When FeNi3 (I4/mmm, tetragonal) (on the lattice of FePd3) is calculated with HSE06, the calculated band gap is 0.00 eV.

We ran PBEsol+DMFT on CrRh6Ru (P4/mmm, tetragonal) and found that its calculated band gap is 0.00 eV.

When tetragonal yttrium oxychloride is calculated with HSE06, the calculated band gap is 6.40 eV.

When Li2Ta2SeTe3 (P3m1) (at 4 GPa) is calculated with HSE06, the calculated band gap is 0.93 eV.

When Ti2Mo8AlNi (P-1, triclinic) (at 6 GPa) is calculated with HSE06, the calculated band gap is 0.00 eV.

When SrNb2O6 (Pmma) is calculated with M06-SX, the calculated band gap is 4.13 eV. Experimentally, SrNb2O6 (P21/c) has a band gap of 4.18 eV (powder, UV-vis diffuse reflectance absorption edge).

When Ti3Au3Zn3Al2Ga (P-1) (P-1 order with 56% unlike pairs) is calculated with HSE06, the calculated band gap is 0.00 eV.

When Zr2Ag2Tl3Sn (Fmmm) is calculated with HSE06, the calculated band gap is 0.00 eV.

We ran LAK on anti-Ruddlesden–Popper Ca4Bi2O and found that its calculated band gap is 1.06 eV.

We ran PBEsol on OsNi12Ga3 (P4/mmm) and found that its calculated band gap is 0.00 eV.

We ran HSE06+D3(BJ) on vanadium disulfide (P-6m2, hexagonal) (remark: doubtful) and found that its calculated band gap is 0.70 eV.

We ran HSE06+D3(BJ) on C7H5Br2NO2 (P-1) and found that its calculated band gap is 3.76 eV.

When cubic perovskite potassium manganese chloride is calculated with r2SCAN+rVV10, the calculated band gap is 3.76 eV.

We ran GW (G0W0@HSE06) on β-InSe (P63/mmc) and found that its calculated band gap is 1.55 eV. When InSe (P63/mmc) is measured, the band gap is 1.27 eV (300 K, optical absorption).

When TiSTe (P3m1, trigonal) (+3.6% biaxial strain in the (0001) plane, other dimensions held) is calculated with HSE06+D3(BJ), the calculated band gap is 0.25 eV.

We ran HSE06 on In2Al6As6BiSb (Cm, monoclinic) and found that its calculated band gap is 0.77 eV.